Computed values

At the EAM (force field) level, TiMo in Fd-3m, #227 shows a mean atomic volume of 16.7 Å³ per atom. According to HISS, Nb3Co4Ge2Si2 in Immm has a D(E) averaged from about 0.4 eV below to about 0.4 eV above EF of 0.303 states/eV per atom. According to PBEsol, MnRu4Pb3 in I4/mmm, #139 has a vL (polycrystal) of 4.328 km/s, a transverse wave speed cT in a polycrystalline solid of 2.071 km/s and a ΘD (elastic) of 271.9 K. Experiment gives unstrained C14H16Cl2N2O6 (P-1) a volume of 9.91 Å³/atom (180 K, diffraction). According to r2SCAN+D3(BJ), C14H16Cl2N2O6 in P-1, #2 ((100) in-plane biaxial strain of +2.4%) has a mean atomic volume of 9.7 Å³ per atom.